{"compound": "monoclinic Zn4Ag2Sr3", "space_group": "#12", "method": "r²SCAN", "ε2^inter(3 eV)": 3.3, "ε2^inter(5 eV)": 3.2}
{"compound": "triclinic K3Sb4O13B", "space_group": "#2", "method": "r²SCAN", "volume [A^3/atom]": 14.3, "measured": "volume = 14.25 Å³/atom (diffraction)"}